Simulation summary

ordered GaP0.5As0.5 (R3m), S replacing As (site 2 of 2), substitution level 1/8; PBEsol; calculated largest energy gap near the Fermi level: 0.568 eV; calculated E_LUMO − E_HOMO: 0.000 eV; vs lab value: undoped GaP0.5As0.5 (alloy, F-43m): band gap = 2.0 eV (300 K)
NbWO4 (Cmmm); LDA; lattice parameter a: 6.939 Å; cell parameter along the b axis: 6.994 Å; unit-cell parameter c: 2.748 Å
ordered Zn0.5Cd0.5S (P-4m2); PBEsol+D3(BJ); incompressibility: 87 GPa
ordered Hf0.25Zr0.75O2 (Amm2), Sn replacing Zr (site 1 of 2), substitution level 1/6; SevenNet-l3i5+D3(BJ) (machine-learned potential); substitution energy: 5.3 eV
ordered Si1.5Ge0.5C (P3m1), Bi replacing Ge, substitution level 1/4; PBE (remark: doubtful: it includes the strain energy of another functional's geometry); substitution energy: 2.3 eV
SnSi3 (P3m1), (11-20) surface, 10.0 Å film, hydrogen-capped; LAK (remark: doubtful: it includes the strain energy of another functional's geometry); excess energy per unit surface area vs. the bulk and free H2 molecules: -0.049 J m⁻²
In3GaAl2N6 (P3m1), neutral Al-on-In antisite (site 3 of 3), 36-atom cell, from the pure elements; PBE+D3 (remark: doubtful: it includes the strain energy of another functional's geometry); defect formation energy: -3.7 eV
Au (Im-3m), (111) slab, 3.7 Å thick film; PBEsol; electronic density of states near the Fermi level (within about 0.2 eV): 0.406 states/eV per atom
ordered GeS0.25Se0.25Te0.5 (P2_1/m); LDA (remark: doubtful: it includes the strain energy of another functional's geometry); E_f: -0.2 eV per atom
Ta2WMo2 (Fmmm), (010) surface, 4.6 Å film; PBEsol; electronic density of states near the Fermi level (within about 0.2 eV): 1.099 states/eV per atom
TaMoS3Se (P3m1), P replacing S (site 1 of 3), substitution level 1/12; r2SCAN+rVV10; electronic density of states near the Fermi level (within about 0.4 eV): 0.342 states/eV per atom
Li2Ga (Cmcm), (010) slab, 18.7 Å thick film; PBEsol+D3(BJ); electronic density of states near the Fermi level (within about 0.2 eV): 0.351 states/eV per atom
ordered Sn0.375Ge0.625 (Amm2), neutral Cu interstitial, supercell of 32 atoms; PBE; largest displacement magnitude among host-lattice atoms: 0.112 Å
ZrSnSe4 (P2/m); WC; electronic density of states near the Fermi level (within about 0.2 eV): 0.249 states/eV per atom
MoSSe (P-3m1); HSE06@PBE; calculated bandgap energy: 1.0 eV; vs lab value: MoSSe (P3m1): optical gap = 1.78 eV (film, 1 layer, 0 K, photoluminescence of the neutral exciton)
ordered Na1.25Li0.75O (P-43m); HSE06+D3(BJ); calculated bandgap energy: 4.1 eV
PtPdSi2 (Pmn21), (100) surface, 7.1 Å film; PBE; electronic density of states near the Fermi level (within about 0.4 eV): 0.401 states/eV per atom
WTeS (C2/m), two-dimensional crystal, 1L nanosheet; SevenNet-l3i5 (machine-learned potential) (remark: doubtful: it includes the strain energy of another functional's geometry); E_f: -0.4 eV per atom
wurtzite InN (P63mc), neutral In vacancy, 36-atom cell; HSE06 (remark: doubtful: the moment doesn't fit the electron count, so bands are partly filled on this k-mesh); calculated largest energy gap near the Fermi level: 0.205 eV; calculated E_LUMO − E_HOMO: 0.000 eV; net μ_spin per cell: 3.25 μB; maximum site-projected spin moment: 0.656 μB; vs lab value: undoped InN (P63mc): band gap = 0.7 eV (300 K, direct)
V2WGe6 (C222); PET-OMAD-S (machine-learned potential); incompressibility: 157 GPa
Rb2Pd3Se4 (Fddd), (010) slab, 8.3 Å thick film; PET-OMAD-S (machine-learned potential); surface energy σ: 0.7 J m⁻²
Hg2ZnSe3 (C2); r2SCAN; lattice parameter a: 6.791 Å; cell parameter along the b axis: 4.649 Å; unit-cell parameter c: 9.788 Å; conventional-cell β: 95.60 degrees
InAl2N2As (I-4m2), Zn replacing In, substitution level 1/5; PET-OMat-S (machine-learned potential); substitution energy: -0.7 eV
VSe2 (P-3m1), two-dimensional crystal, 2 ML; LDA (remark: not the ground state); electronic density of states near the Fermi level (within about 0.2 eV): 0.761 states/eV per atom; maximum site-projected spin moment: 0.001 μB
InAlCO (P3m1); PBE+D3(BJ) (remark: doubtful: it includes the strain energy of another functional's geometry); E_f: -0.6 eV per atom
H2MnO2 (C2/m), neutral vacancy on the H sublattice, supercell of 30 atoms; rSCAN; calculated largest energy gap near the Fermi level: 1.139 eV; calculated E_LUMO − E_HOMO: 0.436 eV
Ta2O5 (Pmmn); PBE; calculated bandgap energy: 2.3 eV; vs lab value: Ta2O5 (phase not stated): band gap = 4.1 eV (approximate value)
YSc2InN4 (I-4m2); PBE (remark: without LO-TO splitting); highest Γ-point phonon frequency: 493 cm⁻¹
arsenopyrite-type CoSb2, (001) slab, 8.6 Å thick film; PBEsol; E_vac − E_F: 4.5 eV
CoFe (Cmmm), (010) surface, 10.1 Å film; PET-OMat-S (machine-learned potential); surface energy σ: 2.3 J m⁻²
TiNbN2 (I4_1/amd); PBEsol; volume per atom: 10 Å3/atom
Ti2CoCu (P2_1/m), (010) slab, 6.0 Å thick film; LDA; mean nearest-neighbour (NN) spacing: 2.282 Å; geometric slab thickness excluding atomic radii: 5.219 Å; shortest interatomic contact: 2.223 Å